Computed values

orthorhombic AlKSeTe [No. 24], +1.2% uniaxial strain along [010] by DD-r2SCANH → theoretical band gap 4.11 eV
wurtzite AlN [No. 186] by DFT (LDA) → theoretical band gap 4.29 eV [measured: band gap = 6.2 eV (wurtzite, 298 K)]
Sc2GaN3 [I4/mmm], +2% biaxial strain in the (001) plane, other dimensions held by ωB97X → theoretical band gap 6.34 eV
tetragonal Ni₂Si₂Zr [No. 139] by DFT (LDA) → theoretical band gap 0.00 eV
ZrV2Al2 [P4/mbm], on the lattice of ZrTi2Al2 by hybrid DFT (HSE06) → theoretical band gap 0.00 eV
tetragonal Al₅PtZn [No. 123] by r2SCAN-L → theoretical band gap 0.00 eV
hexagonal NbS₂Se₂W [No. 187] by SCAN → theoretical band gap 0.00 eV
pyrophanite (TiMnO3) [R-3] by hybrid DFT (HSE06) (remark: not the ground state) → theoretical band gap 3.51 eV
orthorhombic ClCs₂I₃Zn [No. 71] by hybrid DFT (HSE06) → theoretical band gap 2.70 eV
In3AlAs2Bi2 [P3m1] by HISS → theoretical band gap 0.00 eV
rhombohedral CaHfN₂ [No. 166] by DFT-PBEsol → theoretical band gap 0.47 eV
cubic IrNbTa₂ [No. 225] by hybrid DFT (HSE06) → theoretical band gap 0.00 eV
tetragonal Ga₂Te₅ [No. 87], +2.25% uniaxial strain along [100] by HSE12 → theoretical band gap 1.89 eV [measured: Ga2Te5 (I4/m): smallest direct gap = 1.36 eV (film, optical absorption corrected for scattering)]
rhombohedral Cl₂F₂La₂Se [No. 166], -2.4% uniaxial strain along [1-100] by TASK → theoretical band gap 3.75 eV
monoclinic Hf₃S₈Sr₂ [No. 12], at 4 GPa by hybrid DFT (HSE06) → theoretical band gap 2.48 eV
3R-S₂W [No. 160], +0.5% uniaxial strain along [11-20] by rev-vdW-DF2 → theoretical band gap 0.98 eV [measured: unstrained S2W (3R, R3m): optical gap = 2.07 eV]
orthorhombic Al₂Se₄Sr [No. 66] by r2SCAN+D3(BJ)-ATM → theoretical band gap 3.69 eV
monoclinic InSSb₃Te₅ [No. 8] by GW (G0W0 from HSE06) → theoretical band gap 0.63 eV
trigonal CdTe₅Zn₄ [No. 156], +2% biaxial strain in the (0001) plane, other dimensions held by hybrid DFT (HSE06) → theoretical band gap 1.77 eV
rhombohedral S₂Se₂TeZn₅ [No. 160], +1.5% biaxial strain in the (10-10) plane by r2SCAN+D3(BJ) → theoretical band gap 0.63 eV
hexagonal Na₃P₂SbSr₃ [No. 189] by hybrid DFT (HSE06) → theoretical band gap 1.54 eV
tetragonal Hf₂Si [No. 140], -1.2% biaxial strain in the (001) plane by hybrid DFT (HSE06) → theoretical band gap 0.00 eV
tetragonal LiNa₃Te₂ [No. 115] by hybrid DFT (HSE06) → theoretical band gap 3.07 eV
Te2Se [R3m], +2.4% biaxial strain in the (0001) plane, other dimensions held by HSE06+D3(BJ) → theoretical band gap 0.55 eV
tetragonal Ca₂PSbSn₂ [No. 99] by hybrid DFT (HSE06) → theoretical band gap 0.00 eV
triclinic Br₂ClI₃Li₆ [No. 1] by evGW0@r2SCAN → theoretical band gap 6.90 eV
tetragonal AgBaGaSn₂ [No. 107] by hybrid DFT (HSE06) → theoretical band gap 0.00 eV
triclinic GeN₂OSi [No. 1], +1.5% biaxial strain in the (001) plane, other dimensions held by hybrid DFT (HSE06) → theoretical band gap 4.94 eV
cubic B₃InN₄ [No. 215], +2% biaxial strain in the (111) plane, other dimensions held by RS-DDH → theoretical band gap 4.68 eV
tetragonal BiMg₂Na₂Sb [No. 99] by r2SCAN+rVV10 → theoretical band gap 1.17 eV
monoclinic BaC₂MgN₄ [No. 10] by GW (G0W0 from r2SCAN) → theoretical band gap 4.50 eV
cubic Co₂ScSn [No. 225], +3% biaxial strain in the (001) plane by hybrid DFT (HSE06) → theoretical band gap 0.00 eV